compound  symmetry  system  functional  average volume per atom [A^3/atom]  measured
orthorhombic ordered Ni2In0.5Ga0.5Zn  Pmmm  -  PET-OMat-S (machine-learned potential)  13  -
RuNiGeSi  Pmn21  -3% uniaxial strain along [100]  DFT-r2SCAN  13  -
In2Cu  Fm-3m  -  DFT-r2SCAN  21  -
orthorhombic VMnO4  Cmcm  -3% uniaxial strain along [100]  DFT (LDA)  10  -
trigonal ordered In0.5Al0.5Sb  P3m1  -  DFT-r2SCAN  32  -
rhombohedral ordered Cd0.5Zn0.5Te  R3m  -1.5% biaxial strain in the (0001) plane  AM05  31  -
ε-InSe  P-6m2  -0.8% biaxial strain in the (0001) plane  DFT (LDA)  28  -
trigonal Cs3SbAsBr9  P3m1  -  TPSS  40  -
rhombohedral RuMgP2  R3m  at 3 GPa  DFT-PBE  20  -
trigonal ordered Ga0.75Al0.25N  P3m1  -  MACE-MPA-0 (machine-learned potential)  11  -
rhombohedral Bi5Sb3  R3m  -  PW91  35  -
trigonal ordered Cd0.25Zn0.75S0.5Se0.5  P3m1  -  PET-OMAD-S (machine-learned potential)  22  -
KBaTi2O6  P4/mmm  +1.6% biaxial strain in the (001) plane  SevenNet-0 (machine-learned potential)  13  -
tetragonal ordered Hf0.75Zr0.25O2  I-42m  -  DFT-PBEsol  11  -
sinoite (Si2N2O)  -  +0.5% biaxial strain in the (001) plane  DFT-PBE  12  unstrained Si2N2O (Cmc21): volume = 11.70 Å³/atom (diffraction)
tetragonal SmAsO4  I41/a  -3.6% uniaxial strain along [100]  DFT-PBEsol  12  -